In experiments on NdAu2Si2 (I4/mmm), the volume is 18.63 Å³/atom (diffraction). At the DFT-PBEsol level, NdAu2Si2 (#139) (remark: not the ground state) shows an atomic volume of 18.5 Å3/atom.

At the PET-OMAD-S (machine-learned potential) level, PtNiSi2 (Pmn21) shows an atomic volume of 13.4 Å3/atom.

At the rev-vdW-DF2 level, SnZnSeTe (#160) shows an atomic volume of 27.7 Å3/atom.

At the DFT-PBE level, Hf2ZrTiN4 (#10) (+1% biaxial strain in the (001) plane) shows an atomic volume of 11.5 Å3/atom.

At the DFT-r2SCAN level, Hf2TiMoN4 (#99) (at 6 GPa) shows an atomic volume of 10.6 Å3/atom.

At the MACE-MPA-0 (machine-learned potential) level, Cr2WHfN4 (P3m1) shows an atomic volume of 9.8 Å3/atom.

According to PET-OMAD-S (machine-learned potential), Al2Ga2P3As (#6) (-0.8% uniaxial strain along [100]) has an atomic volume of 20.8 Å3/atom.

At the GFN1-xTB (tight binding) level, Ge3Si11 (#160) (+1% uniaxial strain along [0001]) shows an atomic volume of 22.5 Å3/atom.